Computed values

| formula | symmetry | system | theory | remark | result | observed |
|---|---|---|---|---|---|---|
| B11 TiAu | P4/nmm | - | revTPSS | - | atomic volume 16.5 Å³/atom | TiAu (Pm-3m): volume 17.23 Å³/atom (diffraction) |
| magnesiochromite (MgCr2O4) | - | - | BEEF-vdW, with its ensemble's spread | - | E_form -2.29 eV per atom | formation enthalpy -426.3 kcal/mol (298 K) |
| rock-salt PbSe | - | - | optB86b-vdW | - | νTO(Γ) 50.4 cm-1 | zone-centre TO phonon 44 cm⁻¹ (300 K) |
| β-Ag2MoO4 | - | - | DFT (LDA) | of the electrons alone, at long wavelengths | optical index n 2.47; birefringence δ 0.000 | - |
| B2 CsI | - | geometry from r2SCAN plus rVV10 nonlocal correlation | an optimally tuned hybrid with spin-orbit coupling | - | calculated minimum direct band gap 6.27 eV | band gap 6.2 eV |
| monoclinic Eu2 O6 S1 | C2/c | - | r²SCAN0 | - | net spin moment 1.33 μ_B/atom | - |
| monoclinic Na1 P2 S6 Sm1 | P21/c | r²SCAN-relaxed geometry | LAK | 4f levels left out | calculated E_gap 3.35 eV | - |
| rock-salt YbS | Fm-3m | - | HSEsol | - | lattice parameter along the a axis 5.633 Å | a = 5.699 Å (polycrystal, 300 K, X-ray diffraction) |